Computed values

According to r²SCAN, NaCo2Si4 in R-3m has a bulk modulus B of 65 GPa.
At the r²SCAN level, Rh2ZnGa in Fm-3m, No. 225 shows a bulk modulus B of 209 GPa.
Measurements on AuZn (Pm-3m) find a bulk modulus of 131.5 GPa (single crystal, from measured elastic constants). At the r²SCAN level, B2 AuZn in Pm-3m shows a bulk modulus B of 137 GPa.
According to r²SCAN, IrAu7Zn8Sn8 in P-42m, No. 111 has a bulk modulus B of 91 GPa.
At the r²SCAN+U level, TiV9O25 in P-1 shows a bulk modulus B of 32 GPa.
At the r²SCAN level, Ni5Ga2SiB2 in P4/mbm, No. 127 shows a bulk modulus B of 196 GPa.
At the PBEsol level, Ta2AlB6 in P6/mmm, No. 191 shows a bulk modulus B of 251 GPa.
According to PBEsol, orthorhombic CaNbO3 has a bulk modulus B of 176 GPa.
According to r²SCAN, Sc2Cu2Ag in I4/mmm has a bulk modulus B of 100 GPa.
According to r²SCAN, Na4PbMgIn2Se2S6 in P2/m, No. 10 has a bulk modulus B of 47 GPa.
When ZnV2O6 (monoclinic ambient phase, C2/m) is measured, the bulk modulus is 129 GPa (300 K, high-pressure synchrotron powder XRD). According to r²SCAN, ZnV2O6 in P-1, No. 2 has a bulk modulus B of 97 GPa.
At the r²SCAN+rVV10 level, ZnTlGaSb2 in P4bm (no spin) shows a bulk modulus B of 51 GPa.